Simulation summary

We ran B1WC on KSr2InBr6 [No. 146] and found that its volume is 37.8 Å³/atom.

When Li2LaO6I [No. 148] (at p = 8 GPa) is calculated with DFT (r2SCAN), the volume is 11.7 Å³/atom.

When Rb2AgF3 [No. 71] is calculated with r2SCAN+SOC, the volume is 19.4 Å³/atom.

We ran hybrid DFT (HSE06) on SrSnF6 [No. 225] and found that its volume is 21.2 Å³/atom.

We ran PET-OMat-S (machine-learned potential) on anatase-type tin dioxide [No. 141] and found that its volume is 14.2 Å³/atom. Measurements on SnO2 (P42/mnm) find a volume of 11.92 Å³/atom (diffraction).

When BePb3STe3 [R3m] is calculated with r2SCAN0, the volume is 33.9 Å³/atom.

We ran MS-B86bl on GaB4As4Sb [I-4] and found that its volume is 16.3 Å³/atom.

When Sc2ZrGa [Pmmm] is calculated with DFT-PBEsol, the volume is 20.2 Å³/atom.

When CuIn3N2S2 [No. 115] is calculated with HISS, the volume is 17.9 Å³/atom.

When ZrAu2Ga [No. 225] is calculated with PET-OMat-S (machine-learned potential), the volume is 18.6 Å³/atom.

We ran DFT (r2SCAN) on ordered Mg0.5Zn0.5Se [No. 156] (uniaxially strained by -3% along [0001]) and found that its volume is 24.1 Å³/atom.

We ran DFT-PBEsol on ordered Sr2Cd0.5Hg0.5As2 [No. 8] (ε_biax = +1% in the (001) plane) and found that its volume is 28.2 Å³/atom.

We ran vdW-DF-cx on AuSnSb [No. 156] (at p = 6 GPa) and found that its volume is 23.2 Å³/atom.

We ran DFT-PBEsol on ordered YSc0.5In0.5N2 [No. 123] and found that its volume is 13.2 Å³/atom.

We ran rVV10 on HfMo4Se10 [No. 164] and found that its volume is 21.9 Å³/atom.

We ran DFT-PBEsol on Co2NiPt3Cu6 [C2/m] and found that its volume is 12.3 Å³/atom.

When 4H-germanium (ε_biax = +1.2% in the (11-20) plane) is calculated with SCAN, the volume is 23.4 Å³/atom. In the lab, unstrained Ge (Fd-3m) shows a volume of 22.63 Å³/atom (diffraction).

When AgCuF6 [No. 148] is calculated with r2SCAN+D4, the volume is 12.2 Å³/atom.

When LaSc2N [No. 166] is calculated with MACE-MPA-0 (machine-learned potential), the volume is 20.3 Å³/atom.

When ordered Rb0.5K0.5Sr0.75Ca0.25Bi [No. 42] is calculated with MACE-MPA-0+D3(BJ) (machine-learned potential), the volume is 41.9 Å³/atom.

When ordered In0.5Ga0.25Al0.25P [No. 8] (ε_biax = -2.4% in the (100) plane) is calculated with DFT (r2SCAN), the volume is 22.2 Å³/atom.

When YRu2Ge2 [No. 139] is calculated with DFT (r2SCAN), the volume is 17.6 Å³/atom. Measurements on it find a volume of 17.56 Å³/atom (diffraction).

When CuAg7P4 [No. 215] is calculated with PET-MAD-S 1.6 (machine-learned potential), the volume is 18.0 Å³/atom.

When Ag2HgSnSTe3 [No. 8] is calculated with DFT-PBEsol, the volume is 30.3 Å³/atom.

When Nb2Mo3 [R-3m] is calculated with TM, the volume is 16.4 Å³/atom.

When Cs2InSb [No. 38] is calculated with revTPSS, the volume is 49.3 Å³/atom.

We ran optB86b-vdW on NbW2MoSi8 [Cmmm] and found that its volume is 13.9 Å³/atom.

We ran DFT (r2SCAN) on ordered Zr0.5Ti0.5Se2 [No. 2] and found that its volume is 22.9 Å³/atom. As measured, Zr0.5Ti0.5Se2 (P2/m) has a volume of 23.13 Å³/atom (diffraction).

We ran PET-OMat-S (machine-learned potential) on silicon carbide (SiC) [No. 58] and found that its volume is 11.0 Å³/atom. In the lab, SiC (24-layer polytype, R3m) shows a volume of 10.37 Å³/atom (diffraction).

We ran hybrid DFT (HSE06) on Co3CuAl4 [P4/mmm] and found that its volume is 11.6 Å³/atom.

We ran DFT-PBEsol on TiMoCN [P-3m1] and found that its volume is 10.0 Å³/atom.

We ran DFT (r2SCAN) on CsAgAu2Se2 [C2/m] and found that its volume is 32.2 Å³/atom.